First-principles data

At the PBEsol level, CdBH₅ (space group #15) (-1.5% biaxial strain in the (001) plane) shows a conduction-band effective mass of 0.54 m_e.
According to HSE06, Ga₂SeSTe (space group #9) (+1.5% shear strain between [010] and [001]) (remark: doubtful) has a conduction-band effective mass of 0.39 m_e.
At the mBJ level, BaLa₂PbO₆ (space group #148) shows a conduction-band effective mass of 0.89 m_e.
At the PBEsol level, LaTaO₄ (space group #141) shows a conduction-band effective mass of 0.68 m_e.
According to LDA, Cd₃ZnSe₄ (space group #160) has a conduction-band effective mass of 0.06 m_e.
At the PBEsol level, LiLuPdGe (space group F-43m) shows a conduction-band effective mass of 0.32 m_e.
According to PBEsol, ScAsS4 (space group I-4) has a conduction-band effective mass of 1.95 m_e.
At the rSCAN level, PbV₂O₆ (space group #162) (remark: doubtful) shows a conduction-band effective mass of 1.80 m_e.
According to revTPSS, MoSe₂ (space group #187) (at 1.5 GPa) has a conduction-band effective mass of 0.60 m_e. In experiments on MoSe2 (1H monolayer, P63/mmc), the electron mass is 0.8 m_e (monolayer, temperature dependence of Shubnikov-de Haas oscillation amplitude).
According to r2SCAN+D3(BJ), C6Br6 (space group P21/c) (+0.75% biaxial strain in the (100) plane) has a conduction-band effective mass of 0.62 m_e.
At the LDA level, CH₃BCl₅NSi (space group #11) shows a conduction-band effective mass of 2.34 m_e.
At the PBEsol level, InGa₂Sc₃N₆ (space group #38) shows a conduction-band effective mass of 0.10 m_e.
According to rVV10, C10H7N3 (space group P-1) (+2.4% biaxial strain in the (010) plane, other dimensions held) (remark: doubtful: the cell isn't fully relaxed) has a conduction-band effective mass of 5.44 m_e.
At the LDA level, CaB₂O₄ (space group #66) shows a conduction-band effective mass of 1.09 m_e.
According to PBEsol, Cs₂HfClBr₅ (space group #107) (on the lattice of Cs2TiClBr5) (remark: doubtful) has a conduction-band effective mass of 1.26 m_e.
According to LAK, TeAsI (space group C2/m) has a conduction-band effective mass of 0.26 m_e.